MgZnO2 (space group Pna21), (100) surface, 8.5 Å film / r²SCAN / calculated direct gap Eg,dir: 2.517 eV; vs experiment: MgZnO2 (alloy, P63mc): band gap = 4.5 eV (film)
Pt4TiSe8Te2 (space group No. 156) / rVV10 / DOS within ~0.4 eV of EF: 0.411 states/eV per atom / spin polarization near the Fermi level: 8.70 % / max. atomic spin moment ms: 0.173 μB
Ga5CuTe8 (space group No. 5), neutral V_Ga center (site 1 of 4), 42-atom supercell, elemental reference states / r²SCAN (remark: doubtful) / ΔEf: 2.3 eV
Ga4HgAs4S(11-20) surface (space group No. 160), 4.0 Å thick layer / PBEsol (remark: doubtful: the cells may differ in a second way, such as a distortion that only some of them made, so their differences needn't come from the stated change) / γ_surf: 0.5 J m-2
BiAg3Se4 (space group No. 31) / PBEsol / DOS within ~0.4 eV of EF: 0.622 states/eV per atom
Zr2O, (010)-oriented film, ~8 Å thick, outermost Zr replaced by Sn / PBEsol / nearest-neighbor distance averaged over all atoms: 2.256 Å / distance between the outermost atomic planes: 7.592 Å / nearest-neighbour distance from a substitution site to the rest of the slab: 2.703 Å
InAu2Zr2 (space group No. 136) / r²SCAN / ΔEf: -0.6 eV/atom
InPt3(100) surface (space group No. 139), 4.1 Å thick layer / r²SCAN / work function Φ: 5.0 eV
LaSF (space group P-6m2), (11-20) surface, 12.3 Å film / HSE06 / γ_surf: 0.8 J m-2
Pt3Nb2S6Se4 (space group No. 156), neutral Pt_S center (site 3 of 6), 45-atom supercell, elemental reference states / rVV10 / ΔEf: 1.1 eV
wolframite-type TaScO4(110) surface (space group No. 13), 3.7 Å thick layer / LDA / electron affinity (EA): 3.4 eV
Zn3Ni4Fe (space group No. 123) / PBEsol / ΔEf: -0.2 eV/atom
Pb3Sn2SeTe4 (space group I4/mmm), (100) surface, 8.9 Å film / r²SCAN / calculated band-gap energy: 0.7 eV
ZrMg14Ca (space group No. 123), neutral Ca_Mg center (site 4 of 5), 32-atom supercell / HSE06 / DOS within ~0.4 eV of EF: 0.495 states/eV per atom
NiCuSrP2 (space group No. 119) / SevenNet-l3i5 (machine-learned potential) / Hill-averaged shear modulus GH: 36.81 GPa / polycrystalline Young's modulus (Hill): 94.34 GPa / C11: 151.4 GPa / C12: 43.55 GPa / C13: 59.55 GPa / C33: 68.08 GPa
MoCu2Se4 (space group No. 121), 2D sheet, 2 ML / LDA / calculated direct gap Eg,dir: 1.303 eV